- ScCuAl (space group Amm2, #38): r2SCAN mean atomic volume 16 Å³/atom
- KCd4Bi3 (space group P4/mmm): r2SCAN calculated energy band gap 0.0 eV
- CeTeCl (space group P4/nmm, #129): r2SCAN+rVV10 theoretical density 6.07 g/cm³, decomposition energy ΔE_d (compound minus competing phases) -30 meV per atom, E_coh 4.94 eV/atom
- Li₄ZnFe₃O₈ (space group R3̄m, #166): r2SCAN formation energy from the elements -1.8 eV/atom
- RbNi(SeH)Se (space group P21/m): r2SCAN+rVV10 theoretical density 4.19 g/cm³, decomposition energy ΔE_d (compound minus competing phases) 88 meV per atom, E_coh 3.25 eV/atom
- CaMn2OsO6 (space group P1): r2SCAN max. atomic moment 3.82 μB, magnetization 0.61 T, magnetic energy difference ΔE = E_other − E_FM (lowest-energy other order) 1 meV per magnetic atom
- KNbMoO₆ (space group Pm, #6): r2SCAN calculated energy band gap 1.4 eV
- Ta₂FePtSn₂ (space group P4̄m2, #115): r2SCAN theoretical density 12.52 g/cm³, decomposition energy ΔE_d (compound minus competing phases) -22 meV per atom, E_coh 5.77 eV/atom
- Lu2Ti2O5Se2 (space group Cmmm): HSE06 calculated direct band gap 1.45 eV
- Mg₃PCl₃ (space group Pm3̄m, #221), start: HSE06: GW (G0W0@HSE06) calculated energy band gap 4.6 eV
- Rb₂Au₃Tl (space group Pmma, #51): r2SCAN theoretical density 9.00 g/cm³, decomposition energy ΔE_d (compound minus competing phases) -34 meV per atom, E_coh 2.64 eV/atom, Fermi-level density of states 0.092 per eV per atom
- BaCdSn (space group P63/mmc): r2SCAN B_0 35 GPa
- RhBr₂Cl (space group Fddd, #70): r2SCAN+rVV10 total magnetic moment per atom 0.0 μB per atom
- PdCuSn (space group Pnma, #62): r2SCAN theoretical density 9.93 g/cm³, decomposition energy ΔE_d (compound minus competing phases) 116 meV per atom, E_coh 3.97 eV/atom, Fermi-level density of states 0.29 per eV per atom
- boron nitride (BN) (space group F4̄3m, #216): PBE theoretical density 3.46 g/cm³, decomposition energy ΔE_d (compound minus competing phases) 77 meV per atom, E_coh 6.94 eV/atom [observed: density 3480 kg/m³ (cubic (β)), cohesive energy 6.76 eV per atom (with the zero-point energy taken out)]
- PbBiOSF (space group Pnma, #62): r2SCAN+rVV10 theoretical density 8.30 g/cm³, decomposition energy ΔE_d (compound minus competing phases) 53 meV per atom, E_coh 3.92 eV/atom
- NaAg₄F₅ (space group R3̄m, #166): r2SCAN calculated energy band gap 0.6 eV
- Hg₄O₂BrF (space group Cc, #9), start: r²SCAN: GW (G0W0@r2SCAN) calculated energy band gap 2.8 eV
- KLiGeF₆ (space group P6₃mc, #186): HSEsol calculated energy band gap 8.9 eV
- Heusler HoPd₂Sb: r2SCAN (remark: 4f moments left out) total magnetic moment per atom 0.0 μB per atom
- CsDyZnSe₃ (space group Cmcm, #63): r2SCAN theoretical density 5.43 g/cm³, decomposition energy ΔE_d (compound minus competing phases) -32 meV per atom [observed: density 5.59 g/cm³ (orthorhombic, 153 K, X-ray density from lattice parameters)]
- Rb₂Pt₃Se₄ (space group Fmmm, #69): HSE06 calculated direct band gap 2.20 eV, theoretical density 6.93 g/cm³, decomposition energy ΔE_d (compound minus competing phases) -29 meV per atom
- PdSCl (space group C2/m, #12): r2SCAN+rVV10 calculated energy band gap 0.8 eV
- Ca₃Cu₇Al₂ (space group R3̄m, #166): r2SCAN total magnetic moment per atom 0.0 μB per atom